Formula, Space group, System, experimental value, Method, Cell volume per atom [Å³/atom]
fergusonite lutetium orthotantalate, "C2/c, monoclinic", -, LuTaO4 (P2/c): volume 11.92 Å³/atom (diffraction), MACE-MPA-0 (machine-learned potential), 12.0
IrCu8, I4/mmm, +1.5% uniaxial strain along [110], -, LDA, 11.3
Nb6Mn4AgPd, I4/mmm, -, -, SevenNet-0 (machine-learned potential), 15.6
Ba3SrGe2Se8, Pm, -, -, GGA-PBEsol, 29.4
Sr2CdIn3, Cm, -, -, r²SCAN, 29.5
Mg2GeO4, Imma, -, Mg2GeO4 (Fd-3m): volume 10.01 Å³/atom (diffraction), PET-OMat-S (machine-learned potential), 10.7
BaGa₂Se₂Te₂, "Cccm, orthorhombic", -, -, PET-OMAD-S (machine-learned potential), 31.5
Si3GeSn2, P3m1, -, -, HSE, 25.1
HfZr₂TiO₈, "Pm, monoclinic", (001) in-plane biaxial strain of +3%, -, GGA-PBEsol, 20.0
CaRuCuSi₂, "I4̄m2, tetragonal", -, -, HSE, 16.3
SrY₂F₈, "C2/m, monoclinic", -, -, PET-MAD-S 1.6 (machine-learned potential), 13.2
NbRu₂Pt, "P4/mmm, tetragonal", -, -, PET-OMat-S (machine-learned potential), 15.1
Ba3MgN, Pm-3m, -, -, HSE, 36.5
HfTi₅Mo₂Ga₄, "C2/m, monoclinic", -, -, r2SCAN+SOC, 16.1
La₂AgC, "R3̄m, rhombohedral", -, -, r²SCAN, 24.9
Mg₂CdZn₃Te₆, "P3m1, trigonal", -, -, GGA-PBEsol, 24.5
Sn₂Ge₃C, "P3m1, trigonal", -, -, HISS, 21.9
KAgF₂, "P6₃/mmc, hexagonal", -, -, GGA-PBEsol, 16.2
NiAs-type MgSe, P63/mmc, +1.5% biaxial strain in the (0001) plane, -, HSE, 20.9
InSbSSe₂, "P3m1, trigonal", -, -, rVV10, 26.5
TaSi, "P6̄m2, hexagonal", -, -, TM, 15.7
InGeBi, "Cm, monoclinic", -, -, HSE, 25.8
PtTiNb₂S₈, "P3m1, trigonal", (0001) in-plane biaxial strain of -1.2%, -, LDA, 17.5
Cu3AgCl4, I-42m, +0.8% biaxial strain in the (001) plane, -, HSEsol, 20.6